zinc metatitanate (space group C2/m, no. 12) by PBEsol => VRH shear modulus G 41.60 GPa, VRH Young's modulus 112.5 GPa, Poisson's ratio (Hill) 0.352, longitudinal wave speed c_L in a polycrystal 6.261 km s⁻¹, polycrystalline transverse sound velocity 2.994 km s⁻¹
AlGaNP (space group P3m1, no. 156) by PET-OMAD-S (machine-learned potential) => VRH shear modulus G 51.78 GPa, VRH Young's modulus 134.6 GPa, elastic constant C11 169.5 GPa, elastic constant C12 73.86 GPa, elastic constant C13 72.24 GPa, elastic constant C33 244.9 GPa
In4PAs2Sb (space group Pm) by MACE-MPA-0 (machine-learned potential) => VRH shear modulus G 19.47 GPa, VRH Young's modulus 51.70 GPa
zinc-blende SiGe (space group F-43m) by PET-OMat-S (machine-learned potential) => VRH shear modulus G 53.24 GPa, VRH Young's modulus 128.3 GPa, E − E(Pmma) 7.01 meV/atom, Poisson's ratio (Hill) 0.205, calculated Vickers hardness (empirical relation) 8.039 GPa, longitudinal wave speed c_L in a polycrystal 6.135 km s⁻¹
Ni2PdPt (space group C2/m, no. 12) by SevenNet-l3i5 (machine-learned potential) => VRH shear modulus G 63.33 GPa, VRH Young's modulus 171.3 GPa, Poisson's ratio (Hill) 0.353, longitudinal wave speed c_L in a polycrystal 4.653 km s⁻¹, polycrystalline transverse sound velocity 2.219 km s⁻¹, Debye temperature from elastic constants 311.9 K
PbSi4 (space group I-4m2, no. 119) by MACE-MPA-0 (machine-learned potential) => VRH shear modulus G 25.86 GPa, VRH Young's modulus 68.24 GPa, elastic constant C11 101.7 GPa, elastic constant C12 33.80 GPa, elastic constant C13 51.04 GPa, elastic constant C33 92.34 GPa
1T-stannic selenide (space group P-3m1, no. 164) by LDA => VRH shear modulus G 21.16 GPa, VRH Young's modulus 54.70 GPa, elastic constant C11 108.4 GPa, elastic constant C12 34.06 GPa, elastic constant C13 29.74 GPa, elastic constant C33 40.88 GPa
AlN4Ti3 (space group Pm-3m, no. 221) by SevenNet-l3i5 (machine-learned potential) => VRH shear modulus G 144.2 GPa, VRH Young's modulus 370.2 GPa, elastic constant C11 492.3 GPa, elastic constant C12 180.9 GPa, elastic constant C44 137.0 GPa
HfN5Zr4 (space group I4/m, no. 87) by MACE-MPA-0 (machine-learned potential) => VRH shear modulus G 128.3 GPa, VRH Young's modulus 329.8 GPa, elastic constant C11 464.7 GPa, elastic constant C12 162.6 GPa, elastic constant C13 137.8 GPa, elastic constant C33 493.7 GPa
lead(II) metasilicate (space group Pm-3m, no. 221) by LDA => VRH shear modulus G 139.9 GPa, VRH Young's modulus 350.6 GPa, elastic constant C11 332.0 GPa, elastic constant C12 188.8 GPa, elastic constant C44 218.7 GPa [experiment: PbSiO3 (amorphous): Young's modulus 44.08 GPa]
L12 NbZn3 by SevenNet-l3i5 (machine-learned potential) => VRH shear modulus G 42.03 GPa, VRH Young's modulus 113.7 GPa, elastic constant C11 163.8 GPa, elastic constant C12 111.2 GPa, elastic constant C44 57.51 GPa, Poisson's ratio (Hill) 0.353
rocksalt scandium(III) nitride (space group Fm-3m, no. 225) by r2SCAN => VRH shear modulus G 168.8 GPa, VRH Young's modulus 401.2 GPa, elastic constant C11 422.4 GPa, elastic constant C12 110.7 GPa, elastic constant C44 178.0 GPa
CoCu3AgCd3 (space group P4mm) by PET-OMat-S (machine-learned potential) (remark: not the ground state) => VRH shear modulus G 26.46 GPa, VRH Young's modulus 72.42 GPa, elastic constant C11 116.6 GPa, elastic constant C12 68.57 GPa, elastic constant C13 87.30 GPa, elastic constant C33 109.5 GPa
Cd2Ge2Y (space group P-3m1, no. 164) by PET-MAD-S 1.6 (machine-learned potential) => VRH shear modulus G 30.29 GPa, VRH Young's modulus 78.67 GPa, elastic constant C11 118.0 GPa, elastic constant C12 37.39 GPa, elastic constant C13 41.98 GPa, elastic constant C33 107.6 GPa
AgAl2Mn (space group P4/mmm, no. 123) by MACE-MPA-0 (machine-learned potential) => VRH shear modulus G 44.65 GPa, VRH Young's modulus 118.1 GPa, elastic constant C11 213.4 GPa, elastic constant C12 59.87 GPa, elastic constant C13 91.93 GPa, elastic constant C33 115.4 GPa
Al3GaIn2P6 (space group P3m1, no. 156) by PET-OMat-S (machine-learned potential) => VRH shear modulus G 39.83 GPa, VRH Young's modulus 100.8 GPa, elastic constant C11 127.2 GPa, elastic constant C12 48.60 GPa, elastic constant C13 36.14 GPa, elastic constant C33 150.1 GPa
TiO2 (space group P42/mnm), on the lattice of SnO2 by rigid-ion Morse (force field) => VRH shear modulus G 66.26 GPa, VRH Young's modulus 165.1 GPa, elastic constant C11 184.9 GPa, elastic constant C12 24.16 GPa, elastic constant C13 89.03 GPa, elastic constant C33 244.7 GPa [experiment: unstrained TiO2 (P42/mnm): C11 269 GPa; unstrained TiO2 (rutile, P42/mnm): shear modulus 111 GPa, Young's modulus 282 GPa (polycrystal, 298 K), C12 176 GPa (single crystal, 293 K), C13 149 GPa (single crystal, 293 K), C33 460 GPa (single crystal)]
alpha-elemental chromium by PET-OMat-S (machine-learned potential) => VRH shear modulus G 117.9 GPa, VRH Young's modulus 296.6 GPa, elastic constant C11 418.7 GPa, elastic constant C12 96.44 GPa, elastic constant C44 95.51 GPa, Poisson's ratio (Hill) 0.258 [experiment: shear modulus 115 GPa (bcc, polycrystal), Young's modulus 280 GPa, C11 350 GPa (single crystal, 300 K), C12 67.8 GPa (single crystal, 300 K), C44 99 GPa (bcc, 298 K), Poisson's ratio 0.21 (polycrystal, 295 K)]
AlGaO3 (space group Imma, no. 74) by SevenNet-0 (machine-learned potential) => VRH shear modulus G 102.4 GPa, VRH Young's modulus 263.6 GPa
CuScSi2O6 (space group C2/c) by MACE-MPA-0 (machine-learned potential) => VRH shear modulus G 22.81 GPa, VRH Young's modulus 57.37 GPa
Ga2InP2Sb (space group P3m1, no. 156) by PET-OMAD-S (machine-learned potential) => VRH shear modulus G 26.38 GPa, VRH Young's modulus 69.12 GPa, elastic constant C11 91.94 GPa, elastic constant C12 44.59 GPa, elastic constant C13 36.96 GPa, elastic constant C33 128.5 GPa
TiAgGe (space group I4/mmm) by PET-OMat-S (machine-learned potential) => VRH shear modulus G 44.77 GPa, VRH Young's modulus 118.1 GPa, elastic constant C11 155.3 GPa, elastic constant C12 113.7 GPa, elastic constant C13 68.34 GPa, elastic constant C33 170.1 GPa
As2Ga8P5Sb (space group R3m, no. 160) by PET-OMat-S (machine-learned potential) => VRH shear modulus G 40.68 GPa, VRH Young's modulus 100.7 GPa, elastic constant C11 121.5 GPa, elastic constant C12 37.07 GPa, elastic constant C13 30.67 GPa, elastic constant C33 137.7 GPa
AlGaP2 (space group R3m, no. 160), on the lattice of GaAlAs2 by PBE => VRH shear modulus G 43.00 GPa, VRH Young's modulus 97.29 GPa, elastic constant C11 106.2 GPa, elastic constant C12 15.85 GPa, elastic constant C13 9.95 GPa
germanium (space group I4/mmm, no. 139) by PBE (remark: doubtful) => VRH shear modulus G 31.96 GPa, VRH Young's modulus 77.53 GPa, elastic constant C11 88.93 GPa, elastic constant C12 31.18 GPa, elastic constant C13 16.42 GPa, elastic constant C33 99.62 GPa [experiment: Ge (Fd-3m): shear modulus 54.5 GPa (isotropic aggregate from single-crystal data), Young's modulus 138 GPa]
antifluorite dimagnesium germanide by PBE => VRH shear modulus G 42.20 GPa, VRH Young's modulus 98.84 GPa, elastic constant C11 107.2 GPa, elastic constant C12 21.56 GPa, elastic constant C44 41.81 GPa [experiment: shear modulus 46.8 GPa (Voigt average from measured stiffnesses), C11 117.9 GPa, C12 23 GPa (sound velocities), C44 46.5 GPa]
BaBrI (space group F-43m, no. 216), at 4 GPa by PET-OMAD-S (machine-learned potential) => VRH shear modulus G 3.17 GPa, VRH Young's modulus 9.28 GPa, elastic constant C11 59.05 GPa, elastic constant C12 30.80 GPa, elastic constant C44 0.31 GPa
As2B4PSb (space group Pmm2, no. 25) by PET-OMAD-S (machine-learned potential) => VRH shear modulus G 100.5 GPa, VRH Young's modulus 240.9 GPa, Poisson's ratio (Hill) 0.198, calculated Vickers hardness (empirical relation) 15.18 GPa, longitudinal wave speed c_L in a polycrystal 7.219 km s⁻¹, polycrystalline transverse sound velocity 4.428 km s⁻¹
PbZn2SSe2 (space group P-3m1) by PET-OMAD-S (machine-learned potential) => VRH shear modulus G 28.15 GPa, VRH Young's modulus 74.49 GPa, elastic constant C11 100.5 GPa, elastic constant C12 54.83 GPa, elastic constant C13 51.32 GPa, elastic constant C33 116.6 GPa
barium aluminum tantalate (space group Fm-3m, no. 225) by MACE-MPA-0 (machine-learned potential) => VRH shear modulus G 93.41 GPa, VRH Young's modulus 234.6 GPa, elastic constant C11 240.8 GPa, elastic constant C12 119.7 GPa, elastic constant C44 125.0 GPa, Poisson's ratio (Hill) 0.256
Al2CoRu (space group P4/mmm, no. 123) by SevenNet-0 (machine-learned potential) => VRH shear modulus G 55.81 GPa, VRH Young's modulus 152.8 GPa, elastic constant C11 253.2 GPa, elastic constant C12 169.6 GPa, elastic constant C13 168.2 GPa, elastic constant C33 232.1 GPa
cubic Rb3Bi (space group Fm-3m) by SevenNet-l3i5 (machine-learned potential) => VRH shear modulus G 5.67 GPa, VRH Young's modulus 14.20 GPa, elastic constant C11 12.82 GPa, elastic constant C12 7.93 GPa, elastic constant C44 9.84 GPa, Poisson's ratio (Hill) 0.252